Computed values

AlCdSbSe (R3m)
functional: PET-OMAD-S (machine-learned potential)
elastic constant C44: 17.69 GPa
Poisson's ratio (Hill average): 0.320
longitudinal speed of sound in a polycrystal: 3.946 km/s
transverse speed of sound in a polycrystal: 2.031 km/s
elastic Debye temperature: 221.7 K

Pd9ZnZr2 (P4/mmm), Ti_Zr, 1 out of 4
functional: r²SCAN+SOC
remark: doubtful: it includes the strain energy of another functional's geometry
substitution energy: 0.81 eV

Pt5Ta4Zn (P4/mmm)
functional: GGA-PBEsol
lowest optical phonon at the zone centre (negative if imaginary): 41.60 cm⁻¹

CoGeO3 (C2/c)
functional: GAM
largest spin moment on one atom: 2.626 μB
measured: ordered moment 4.39 μB (single crystal, for Co, 3 K, single-crystal neutron diffraction)

MgN4Sc2Ta (P2/m), V_N^0 (next to 2 Mg, 3 Sc and 1 Ta), 32-atom supercell, elemental reference states
functional: r²SCAN+SOC
formation energy: 4.10 eV

Ga3SSeTe, Al_Ga (next to 1 Ga, 1 S and 2 Te) in a sheet, with 16.7% aluminum
functional: MVS
remark: doubtful
electron affinity: 3.45 eV

Cd2S5Se2Zn5 (R3m), Cl_S (site 4 of 5), 1 out of 15
functional: HSE
remark: doubtful: it includes the strain energy of another functional's geometry
substitution energy: 1.28 eV

MgSnGe2O6 (R3)
functional: vdW-DF2
formation energy: -1.89 eV per atom

GaIn5Mg4 (P-1)
functional: GGA-PBEsol
elastic Debye temperature: 187.8 K

Al2In6O8Pt (Fm-3m)
functional: r²SCAN
formation energy: -1.98 eV per atom

ZrMoWO8 (Cm)
functional: GW (G0W0 from r²SCAN)
onset of strong absorption (10 per μm): 5.055 eV
reflectance at 589 nm: 11.66 %
refractive index at 589 nm: 2.037
extinction coefficient at 589 nm: 0.000
refractive index at 193 nm: 2.417
extinction coefficient at 193 nm: 1.234

Cd3MgPd18Ta2 (I4mm)
functional: r²SCAN+D3(BJ)-ATM
density of states within about 0.4 eV of the Fermi level: 0.638 states/eV per atom

AlGeTe3 (P-31m), free-standing 2D crystal, layer count 2
functional: rVV10
ionization potential: 5.39 eV

LiO2Sb (P4/nmm)
functional: GGA-PBEsol
theoretical band gap: 0.80 eV

C3Si2W, thin film exposing the (010) face, thickness ≈ 14 Å, indices referred to the ordered cell, Ge substituted for the outermost C
functional: r²SCAN
work function: 4.59 eV

NaCl-type indium monophosphide, Au_In, 1 out of 27
functional: r²SCAN
substitution energy: 0.82 eV